compound & symmetry & system & functional & result & measured \\
\hline
C6H2F4O2 & P21/c & at 2 GPa & HSE06+D3 & computed minimum direct energy gap 4.363 eV & - \\
tetragonal AsCs$_2$PSr$_2$ & P4mm, no. 99 & -0.75% equibiaxial strain in (001) & PBEsol+D3(BJ) & computed minimum direct energy gap 1.125 eV & - \\
stillwellite-type BO$_5$PPb & - & +1.2% equibiaxial strain in (10$\bar{1}$0) & DFT-r2SCAN & computed minimum direct energy gap 5.081 eV & - \\
B8 MgTe & - & - & HSEsol & computed minimum direct energy gap 2.649 eV & MgTe (F-43m): band gap 3.6 eV \\
PbS2O8 & C2/m & - & DFT (LDA) & computed minimum direct energy gap 1.195 eV & - \\
Zn$_4$CsAs$_3$ & P4/mmm & - & DFT-HSE06 & computed minimum direct energy gap 0.603 eV & - \\
ordered In$_{0.5}$Ga$_{0.25}$Al$_{0.25}$Se & #82 & cell parameters taken from In$_{2}$GaAlS$_{4}$ & DFT-HSE06 & computed minimum direct energy gap 1.829 eV & - \\
orthorhombic Ag$_2$Br$_4$CsTl & I222, no. 23 & - & DFT-r2SCAN & computed minimum direct energy gap 3.222 eV & - \\
Ca4ZnTe4S & Immm & - & GW (G0W0 from r²SCAN) & computed minimum direct energy gap 2.464 eV & - \\
MgSnP2O8 & C2/m & +1% biaxial strain in the (010) plane, other dimensions held & B3PW91 & computed minimum direct energy gap 5.177 eV & - \\
monoclinic C$_6$H$_2$Cl$_2$O$_4$ & P2$_1$/c, no. 14 & biaxially strained by +2% in the (001) plane, cell otherwise fixed & DD-r²SCANH & computed minimum direct energy gap 3.579 eV & - \\
orthorhombic Cl$_3$OP & Pmn2$_1$, no. 31 & at 4.5 gigapascals & evGW@r²SCAN & computed minimum direct energy gap 8.749 eV; median energy of optical transitions 14.58 eV & - \\
alpha-nitrogen (N) & - & -1.2% strain applied along the [110] axis & TASK & computed minimum direct energy gap 8.552 eV & N2 (Pa-3): optical gap 8.5 eV (film, 6 K, VUV absorption) \\
monoclinic ordered GeS$_{0.25}$Se$_{0.75}$ & Pm, no. 6 & +2% strain applied along the [010] axis & GW (G0W0 from PBE) & computed minimum direct energy gap 1.404 eV & - \\
tetragonal ordered Si$_{0.125}$Ge$_{0.875}$ & P$\bar{4}$m2, no. 115 & at 6 gigapascals & DFT-HSE06 & computed minimum direct energy gap 0.987 eV & - \\
triclinic C$_{14}$H$_{12}$O$_8$S$_4$ & P$\bar{1}$, no. 2 & - & rVV10 & computed minimum direct energy gap 0.748 eV & - \\